Calculated properties

When Ba$_{2}$As (space group I4/mmm) ((100) plane strained biaxially by +3%) is calculated with GGA-PBEsol (remark: without LO-TO splitting), the highest zone-center phonon frequency is 124 cm⁻¹.
When HfTiN$_{2}$S (space group I4mm) ((001) plane strained biaxially by +1%) is calculated with LDA (remark: without LO-TO splitting), the highest zone-center phonon frequency is 671 cm⁻¹.
We ran HSE on Cd$_{3}$Zn$_{3}$SeTe$_{5}$ (space group P3m1) (P = 1 GPa) (remark: without LO-TO splitting) and found that its highest zone-center phonon frequency is 223 cm⁻¹.
When BaCaSn3O8 (space group Cm) is calculated with r²SCAN (remark: without LO-TO splitting), the highest zone-center phonon frequency is 634 cm⁻¹.
We ran HISS on Ir$_{2}$AuZn$_{3}$ (space group Cmmm) (remark: without LO-TO splitting) and found that its highest zone-center phonon frequency is 225 cm⁻¹.
When In$_{7}$N$_{2}$P$_{4}$As (space group R3m) (uniaxial [11$\bar{2}$0] strain of -2.25%, laterally clamped) is calculated with PET-MAD-S 1.6 (machine-learned potential) (remark: without LO-TO splitting), the highest zone-center phonon frequency is 539 cm⁻¹.
We ran PET-OMAD-S (machine-learned potential) on In$_{2}$Ga$_{2}$AlSb$_{5}$ (space group Imm2) (remark: without LO-TO splitting) and found that its highest zone-center phonon frequency is 301 cm⁻¹.
When Ti4Cr (space group I4/m) (+3% biaxial strain in the (001) plane) is calculated with HSE12s (remark: without LO-TO splitting), the highest zone-center phonon frequency is 294 cm⁻¹.
When SnS$_{2}$ (space group Pna2$_{1}$) is calculated with r²SCAN (remark: without LO-TO splitting), the highest zone-center phonon frequency is 373 cm⁻¹. Experimentally, SnS2 (P-3m1) has a highest zone-centre phonon of 339 cm⁻¹ (single crystal, room-temperature far-infrared reflectivity).
When SiSSe (space group C2/m) ((001) plane strained biaxially by -4.5%) is calculated with r²SCAN+D3(BJ) (remark: without LO-TO splitting), the highest zone-center phonon frequency is 600 cm⁻¹.
When CuInTe2 (space group I-42d) (-3% uniaxial strain along [100]) is calculated with GGA-PBEsol (remark: without LO-TO splitting), the highest zone-center phonon frequency is 184 cm⁻¹.
When TaAsO$_{5}$ (space group P4/nmm) is calculated with r²SCAN (remark: without LO-TO splitting), the highest zone-center phonon frequency is 1017 cm⁻¹.